Computed values

orthorhombic zinc chloride | PBEsol | ΔEf: -1.2 eV per atom; vs experiment: formation enthalpy = -415.1 kJ/mol (at 298 K)
monoclinic sodium hydroxide (P2_1/m), (010) facet, 11.8 Å thick film | r2SCAN | film thickness (nucleus to nucleus): 11.17 Å | minimum interatomic distance: 0.960 Å